Simulation summary

Q: What does PBEsol give for orthorhombic GaIn₂N₃ in Cmc2₁, orthorhombic?
A: The formation energy is -0.2 eV per atom.

Task: estimate the PET-MAD-S 1.6 (machine-learned potential) result for tetragonal Ag₂MgSiSe₄ in I4̄2m, tetragonal (under uniaxial strain of +3% in the [001] direction).
Answer: lowest optical phonon at the zone centre (negative if imaginary) 43.85 cm⁻¹

Q: What does optPBE-vdW give for Al3P2As in Cm (remark: doubtful)?
A: The electron effective mass is 0.33 electron masses.

Q: What does M06-SX give for hexagonal calcium oxide in P6₃/mmc, hexagonal?
A: The calculated smallest direct gap is 4.414 eV.
In the lab, CaO (Fm-3m) shows a smallest direct gap of 7.08 eV (assigned to Γ though others put the least direct gap at X, at an unstated temperature).

Q: What does rSCAN give for monoclinic Bi₂SrBaO₂Se₃ in Cm, monoclinic (remark: doubtful: it includes the strain energy of another functional's geometry)?
A: The formation energy is -1.7 eV per atom.

Task: estimate the PET-OMAD-S (machine-learned potential) result for monoclinic Pt₂AsP₃ in P2₁, monoclinic.
Answer: shear modulus (Hill average) 95.07 GPa, Young's modulus (Hill average) 239.3 GPa, highest zone-centre vibration of the computed cell 458.1 cm⁻¹, Poisson's ratio (Hill average) 0.259, longitudinal speed of sound in a polycrystal 5.500 km/s and transverse speed of sound in a polycrystal 3.139 km/s

Task: estimate the SOGGA result for RaSrSe2 in R-3m.
Answer: lowest optical phonon at the zone centre (negative if imaginary) 72.68 cm⁻¹

Task: estimate the HSE06 result for monoclinic HgLi₂SiS₂Se₂ in C2, monoclinic.
Answer: volume 22 Å³ per atom

Q: What does HSE06 give for tetragonal Li₂RbTeF in P4/mmm, tetragonal?
A: The calculated band gap is 2.2 eV.

Task: estimate the r²SCAN result for orthorhombic Nb₂Mo₂CN₃ in Pmm2, orthorhombic.
Answer: formation energy -0.9 eV per atom

Q: What does PBEsol give for indium phosphide (shear strain of +1.2% between the [110] and [001] directions) (remark: without LO-TO splitting)?
A: The highest zone-center phonon is 297 cm⁻¹.
Experimentally, unstrained InP (zinc blende (B3), F-43m) has a highest zone-centre phonon of 306.9 cm⁻¹ (confocal micro-Raman).

Q: What does PBEsol give for rhombohedral IrMo₃Zr₂ in R3̄m, rhombohedral?
A: The lowest optical phonon at the zone centre (negative if imaginary) is 107.7 cm⁻¹.

Task: estimate the optB88-vdW result for rhombohedral H₆O₂ICl in R3m, rhombohedral (-2% (0001) biaxial strain) (remark: doubtful: it relaxed to a cell whose proportions differ from the given one's by over 8%).
Answer: volume 13 Å³ per atom

Task: estimate the r²SCAN result for cubic Sr₃BaO₄ in Pm3̄m, cubic (-1% (001) biaxial strain) (remark: without LO-TO splitting).
Answer: highest zone-center phonon 315 cm⁻¹

Task: estimate the r²SCAN result for tetragonal BaSiN₂ in I4̄2d, tetragonal (remark: without LO-TO splitting).
Answer: highest zone-center phonon 996 cm⁻¹

Q: What does r²SCAN give for trigonal Ga₄N₃Sb in P3m1, trigonal (remark: without LO-TO splitting)?
A: The highest zone-center phonon is 702 cm⁻¹.

Q: What does PBEsol give for Cu2GaAlS3Se in P1 (remark: without LO-TO splitting)?
A: The highest zone-center phonon is 427 cm⁻¹.

Q: What does MS0 give for WMoAgAl9 in P312?
A: The volume is 15 Å³ per atom.

Task: estimate the PBEsol result for trigonal ZnCd₅S₆ in P3m1, trigonal.
Answer: lowest optical phonon at the zone centre (negative if imaginary) 26.32 cm⁻¹, mean lattice thermal conductivity at 300 K 8.138 W/(m K), lattice thermal conductivity across the c axis at 300 K 8.239 W/(m K) and mean lattice thermal conductivity at 300 K with a single isotope of each element 8.457 W/(m K)

Task: estimate the PBEsol result for tetragonal RbAg₂PS₄ in I4̄2m, tetragonal.
Answer: elastic constant C13 34.26 GPa, elastic constant C33 43.08 GPa, elastic constant C44 12.63 GPa, Poisson's ratio (Hill average) 0.357, longitudinal speed of sound in a polycrystal 3.890 km/s and transverse speed of sound in a polycrystal 1.832 km/s

Q: What does PET-OMat-S (machine-learned potential) give for monoclinic barium tritelluride in C2/m, monoclinic?
A: The formation energy is -0.9 eV per atom.

Q: What does SOGGA11 give for tetragonal PtRh₂Sc₃ in P4/mmm, tetragonal (remark: doubtful)?
A: The density of states within about 0.2 eV of the Fermi level is 0.444 states/eV per atom.

Task: estimate the HSE06 result for L10 AuCu in P4/mmm (+1% uniaxial strain along [110]).
Answer: volume 15 Å³ per atom
Experiment gives unstrained AuCu (P4/mmm) a volume of 14.39 Å³/atom (diffraction).

Q: What does PET-MAD-S 1.6 (machine-learned potential) give for tetragonal Si₅Sn in I4̄m2, tetragonal?
A: The bulk modulus is 77 GPa.